Computed values

* ZrTa₄C₅ (space group C2/m, no. 12), +1.2% (001) biaxial strain: PET-OMat-S (machine-learned potential) mean atomic volume 11.7 Å³/atom
* PdSn4 (space group Ccce): SevenNet-0 (machine-learned potential) mean atomic volume 24.9 Å³/atom; vs measured: volume 23.55 Å³/atom (diffraction)
* Cd2SSe (space group P3m1), -2.4% biaxial strain in the (0001) plane: DFT (PBE) mean atomic volume 27.1 Å³/atom
* TaTi₄C₅ (space group R-3m, no. 166), +0.75% (0001) biaxial strain: DFT (PBEsol) mean atomic volume 10.2 Å³/atom
* Ga₂TeSe (space group P-6m2, no. 187), P-6m2 site ordering, fraction of unlike pairs = 35%: PBE+D3(BJ) mean atomic volume 27.3 Å³/atom
* Ag₃AlO₃ (space group R32, no. 155): DFT (PBEsol) mean atomic volume 14.2 Å³/atom
* L10 NiFe (space group P4/mmm), started as P4/mmm: DFT (PBEsol) mean atomic volume 10.8 Å³/atom; vs measured: volume 11.49 Å³/atom (diffraction)
* Ti₂CdN₂ (space group P4mm, no. 99), at p = 10 GPa: MACE-MPA-0 (machine-learned potential) mean atomic volume 15.5 Å³/atom
* TaMoSe₃Te (space group P3m1, no. 156): PBE+D3(BJ) mean atomic volume 21.6 Å³/atom
* Cu2InAlTe4 (space group I-4): SevenNet-l3i5 (machine-learned potential) mean atomic volume 29.6 Å³/atom
* beta-gallium sesquioxide, +2% [010] uniaxial strain: DFT (PBEsol) mean atomic volume 10.8 Å³/atom; vs measured: unstrained Ga2O3 (C2/m): volume 10.44 Å³/atom (273 K, diffraction)
* YInN2 (space group R-3m): PET-MAD-S 1.6+D3(BJ) (machine-learned potential) mean atomic volume 13.4 Å³/atom